Simulation summary

When the platinum sulfide PtS2 (space group P63mc, #186) is calculated with r2SCAN+rVV10 (remark: without LO-TO splitting), the highest zone-center phonon is 346 cm⁻¹. In the lab, PtS2 (P-3m1) shows a highest zone-centre phonon of 343 cm⁻¹ (film, Raman).

We ran r2SCAN on BaSi(BO3)2 (space group R-3, #148) (remark: without LO-TO splitting) and found that its highest zone-center phonon is 1262 cm⁻¹.

When the zirconium tin oxide Zr3SnO8 (space group I-42m, #121) is calculated with r2SCAN (remark: without LO-TO splitting), the highest zone-center phonon is 717 cm⁻¹.

When ordered Mg0.25Hg0.75Te (space group Pmn21, #31) is calculated with r2SCAN+rVV10 (remark: without LO-TO splitting), the highest zone-center phonon is 252 cm⁻¹.